Q: What does PET-MAD-S 1.6 (machine-learned potential) give for Y3CuAg2Al3 (P-62m)?
A: The energy of formation is -0.5 eV per atom.

Task: estimate the HSE06 result for LaPd5 (F-43m) (on the lattice of LaCu5).
Answer: bulk modulus 238 GPa

Q: What does MACE-MPA-0 (machine-learned potential) give for Ba5As2OSe (P4/mmm) (on the lattice of Ba5Sb2OSe)?
A: The elastic constant C44 is 15.28 GPa, the Poisson's ratio (Hill average) is 0.230, the longitudinal speed of sound in a polycrystal is 3.212 km/s, the transverse speed of sound in a polycrystal is 1.901 km/s and the elastic Debye temperature is 186.4 K.

Q: What does PBEsol give for Na2CdSnSSe3 (Cm) (remark: without LO-TO splitting)?
A: The top optical phonon is 320 cm⁻¹.

Task: estimate the AM05 result for PtNiCu2Al6 (P3m1) ((0001) biaxial strain, ε = -0.5%).
Answer: density of states within about 0.2 eV of the Fermi level 0.197 states/eV per atom

Task: estimate the mTASK result for Cd3Mg3S2Se4 (P3m1) (-1% uniaxial strain along [11-20]).
Answer: calculated smallest direct gap 3.102 eV

Task: estimate the PBEsol result for Cs6OSe2 (P-3m1).
Answer: calculated band gap 1.9 eV

Q: What does r²SCAN give for MAX-phase Ti2GaN (+0.75% strain applied along the [0001] axis)?
A: The calculated band gap is 0.0 eV.

Q: What does PBEsol give for LiCrO2 (C2/m) ((001) biaxial strain, ε = +1.5%)?
A: The volume is 9 Å³ per atom.
Experiment gives unstrained LiCrO2 (R-3m) a volume of 8.76 Å³/atom (diffraction).

Q: What does HSE06 give for Ti2Pd2GaSb (Ama2) (under 2.5 GPa)?
A: The volume is 18 Å³ per atom.

Task: estimate the vdW-DF-cx result for La3RuSn (Pm-3m).
Answer: volume 32 Å³ per atom

Task: estimate the WC result for ZnInAsSe (R3m) (+4.5% biaxial strain in the (0001) plane) (remark: doubtful: the gap is so narrow that the bands may be crossed or inverted).
Answer: calculated band gap 0.1 eV

Task: estimate the PBEsol result for Mg3Nb2S8 (C2/m).
Answer: hole mass (harmonic mean over directions) 1.048 m_e

Task: estimate the PBEsol result for RePdO4 (P21/c).
Answer: volume 11 Å³ per atom

Q: What does sX-LDA give for Zn3HgSe2Te2 (Amm2)?
A: The onset of strong absorption (10 per μm) is 2.483 eV, the reflectance at 589 nm is 26.38 %, the refractive index at 589 nm is 3.087, the extinction coefficient at 589 nm is 0.266, the refractive index at 193 nm is 1.938 and the extinction coefficient at 193 nm is 1.989.

Task: estimate the PBEsol result for InGa2Sc3N6 (Amm2).
Answer: mean electron mass 0.10 electron masses